DFT results

tetragonal Cs$_{2}$K$_{2}$OBr$_{2}$ (I4/mmm, No. 139) by r²SCAN+rVV10 shifted to the HSE06 gap => long-wavelength index of refraction 1.67, clamped-ion dielectric permittivity ε(∞) 2.80, index of refraction at 589 nm 1.72, long-wavelength Δn 0.104, refractive-index anisotropy at 589 nm 0.141, direct absorption edge (α = 1 μm⁻¹) 2.69 eV
tetragonal yttrium niobium germanide (YNbGe) (I4/mmm, No. 139) by r2SCAN => formation energy -0.7 eV/atom
CsCl-type LiHg (Pm-3m) by r2SCAN => cell volume per atom 18 Å³/atom [experiment: volume = 17.76 Å³/atom (diffraction)]
tetragonal YPd$_{5}$Ag$_{2}$ intermetallic (I4/mmm, No. 139) by r2SCAN => bare Drude plasma energy 4.02 eV, ħω of the lowest plasmon 8.06 eV, plasmonic figure of merit −ε′/ε″ at 633 nm 0.10, α$_{s}$ (opaque sample) 42 %, T$_{vis}$ of a 10 nm film 23 %, hyperbolic bandwidth 0.00 eV
hexagonal scandium gallium arsenide (Sc$_{10}$Ga$_{3}$As$_{3}$) (P$\bar{6}$2m, No. 189) by r2SCAN => electron population outside the atomic regions per formula unit 0.41
Ag2Se (Cmcm) by r2SCAN => electron DOS mass m$_{de}$ 0.46 m₀, N$_{c}$ at 300 K 7.9e+18 cm⁻³, spacing of the two lowest CBs 0.22 eV, effective mass of a hole (m*$_{h}$) 0.51 m₀, hole DOS effective mass 0.81 m₀, N$_{v}$ at 300 K 1.8e+19 cm⁻³ [experiment: Ag2Se (P212121): hole mass = 0.54 m_e]
triclinic C$_{16}$H$_{17}$NO$_{2}$ (P$\bar{1}$, No. 2) by r²SCAN+rVV10 => shortest C–H distance 1.08 Å, shortest C–O distance 1.21 Å, NN C–C separation 1.38 Å, shortest C–N distance 1.40 Å
orthorhombic LiHfSbS$_{4}$ (Imma, No. 74) by r²SCAN+SOC => SOC-induced valence-band spin splitting 0.00 meV, linear-in-k valence-band spin-splitting parameter 0.00 eV Å, spin splitting of the conduction band 0.00 meV, spin-splitting coefficient α$_{CB}$ 0.00 eV Å
monoclinic CsK$_{2}$Mn$_{3}$(P$_{2}$O$_{7}$)$_{2}$Cl (P2/c, No. 13) by r²SCAN+U => elastic constant C$_{11}$ 81.1 GPa, elastic constant C$_{12}$ 21.0 GPa, elastic constant C$_{13}$ 16.8 GPa, elastic constant C$_{22}$ 112 GPa, elastic constant C$_{23}$ 26.9 GPa, elastic constant C$_{33}$ 78.5 GPa
tetragonal Li$_{2}$La$_{2}$O$_{2}$TeSe (P4mm, No. 99) by r2SCAN => absolute value of the nuclear quadrupole coupling constant of oxygen 0.190 MHz, O NQR frequency ν$_{NQR}$ (highest line) 0.051 MHz, principal component of the electric field gradient at the tellurium site 5.44 ×10²¹ V/m², tellurium electric field gradient (EFG) asymmetry parameter 0.00, principal component of the electric field gradient at the selenium site -2.93 ×10²¹ V/m², selenium electric field gradient (EFG) asymmetry parameter 0.00
trigonal Hg$_{3}$RuO$_{2}$F$_{6}$ (P$\bar{3}$m1, No. 164) by r²SCAN+rVV10 => n(F 2p) per atom summed over filled states 5.6, barycentre of the filled part of the F 2p band referenced to the valence band edge E$_{v}$ -4.99 eV
tetragonal thallium cadmium tin selenide (Tl$_{2}$CdSnSe$_{4}$) (I$\bar{4}$2m, No. 121) by r²SCAN+rVV10 => ab-plane hole mass 0.37 m₀, c-axis hole effective mass 1.6 m₀
cubic potassium palladium mercury hydride (K$_{2}$PdHgH$_{6}$) (Fm$\bar{3}$m, No. 225) by r2SCAN => H NQR frequency ν$_{NQR}$ (highest line) 0.051 MHz
orthorhombic LaGd$_{3}$O$_{4}$Br$_{4}$ (Amm2, No. 38) by r²SCAN+rVV10 => n(La 5d) per atom summed over filled states 1.2, barycentre of the filled part of the La 5d band referenced to the valence band edge E$_{v}$ -2.33 eV, n(La 4f) per atom summed over filled states 0.2, barycentre of the filled part of the La 4f band referenced to the valence band edge E$_{v}$ -1.37 eV, n(Gd 5d) per atom summed over filled states 1.2, barycentre of the filled part of the Gd 5d band referenced to the valence band edge E$_{v}$ -2.32 eV
tetragonal V$_{4}$Ni$_{5}$ intermetallic (I4/mmm, No. 139) by r2SCAN => bare Drude plasma energy 2.52 eV, ħω of the lowest plasmon 13.15 eV, α$_{s}$ (opaque sample) 36 %, T$_{vis}$ of a 10 nm film 11 %, avg. Im ε$_{inter}$ for λ from 800 to 2500 nm 53
Sc4Ni2Cu3 (P-3m1) by r2SCAN => reflectance at 450 nm 43 %, reflectance at 550 nm 50 %, reflectance at 633 nm 53 %, reflectance at 650 nm 54 %